Computed values

We ran r2SCAN meta-GGA on As3Sn4(0001) (R-3m, rhombohedral) and found that its adsorption energy of whole H2O in r2SCAN is -0.12 eV.
When O7V2Zr (Pa-3, cubic) is calculated with r2SCAN meta-GGA, the bulk modulus is 77 GPa. As measured, O7V2Zr (Pa-3) has a bulk modulus of 17 GPa (high-pressure synchrotron X-ray powder diffraction).
When AsIn3Se3 (Cm, monoclinic) is calculated with the study of doping limits (r2SCAN+rVV10, against HSE06's band edges), the n-type doping limit below the conduction-band bottom is -0.27 eV.
We ran DFT (PBEsol) on the (40-3) surface of Ti10O13 (C2/m) and found that its work function is 2.7 eV.
When interstitial H (H_i) in PbPdPr (P-62m, hexagonal) is calculated with r2SCAN meta-GGA (remark: 4f moments left out), the binding energy of one added H atom is 0.52 eV, the volume that one added H atom takes up is 2.3 Å³ and the change of the cell's net moment with one H atom added is 0.00 μB.
We ran r2SCAN meta-GGA on Ga3IrMg2 (P6_3/mmc, hexagonal) and found that its volume is 16 Å³/atom.
We ran r2SCAN meta-GGA on As2CaTi (R-3m, rhombohedral) and found that its density is 4.67 g/cm³, its energy above competing phases is -10 meV/atom, its cohesive energy is 4.31 eV/atom and its states at Fermi level is 0.20 per eV per atom.
We ran DFT (PBEsol) on InIrO4 (Cmmm, orthorhombic) and found that its volume is 12 Å³/atom.